orthorhombic MgHf2N3 in Pnma
functional: DFT (r2SCAN)
V/N: 11.2 A^3/atom

orthorhombic Sr3Au8 in Immm
functional: DFT (r2SCAN)
V/N: 24.2 A^3/atom

rhombohedral ZnSn(BO3)2 in R-3
functional: DFT (r2SCAN)
V/N: 9.6 A^3/atom

CoRu3 in P-6m2
functional: DFT (r2SCAN)
V/N: 12.9 A^3/atom

orthorhombic NbNiAs in Pnma
functional: r2SCAN+rVV10
V/N: 14.0 A^3/atom

PuCu4Al in Cmmm
functional: DFT (r2SCAN)
V/N: 15.4 A^3/atom

orthorhombic Pd7Se4 in P21212
functional: DFT (r2SCAN)
V/N: 17.6 A^3/atom

Mo2GaC MAX phase in P63/mmc
functional: DFT (PBEsol)
V/N: 13.0 A^3/atom

rhombohedral Li4CaSb2 in R-3m
functional: r2SCAN+rVV10
V/N: 21.6 A^3/atom

tetragonal CrGeO4 in I41md
functional: r2SCAN+U
V/N: 9.4 A^3/atom

orthorhombic Ni5GeO4(BO3)2 in Pnma
functional: r2SCAN+U
V/N: 9.2 A^3/atom

CuAu-I-type MnPd
functional: r2SCAN+rVV10
V/N: 14.5 A^3/atom
expt.: volume 14.84 Å³/atom (diffraction)

Ti3MoC4 in R-3m
functional: DFT (r2SCAN)
V/N: 10.2 A^3/atom

BaBe(PO4)F in Cc
functional: r2SCAN0
V/N: 12.3 A^3/atom
expt.: BaBe(PO4)F (P1): volume 12.49 Å³/atom (diffraction)

Al4GeO8 in C2/m
functional: DFT (r2SCAN)
V/N: 9.9 A^3/atom

tetragonal SrSn3 in I4/mmm
functional: DFT (r2SCAN)
V/N: 29.4 A^3/atom

tetragonal CuHg2AlS4 in I-4
functional: DFT (r2SCAN)
V/N: 21.8 A^3/atom

triclinic CuMn2V3(PO4)6 in P1
functional: hybrid DFT (HSE06)
V/N: 12.0 A^3/atom

wolframite-type ZnMoO4
functional: r2SCAN+U
V/N: 10.9 A^3/atom
expt.: ZnMoO4 (P-1): volume 14.27 Å³/atom (diffraction)

LaZnTl in P63/mmc
functional: DFT (r2SCAN)
V/N: 26.3 A^3/atom

trigonal Mo2TeSe3 in P3m1
functional: r2SCAN+rVV10
V/N: 21.8 A^3/atom

monoclinic Mg2V2O7 in C2/c
functional: DFT (r2SCAN)
V/N: 13.3 A^3/atom
expt.: Mg2V2O7 (P-1): volume 12.13 Å³/atom (diffraction)

cubic Li6CrH8 in Fm-3m
functional: DFT (r2SCAN)
V/N: 8.8 A^3/atom

triclinic Bi2FeGaO6 in P1
functional: DFT (r2SCAN)
V/N: 13.3 A^3/atom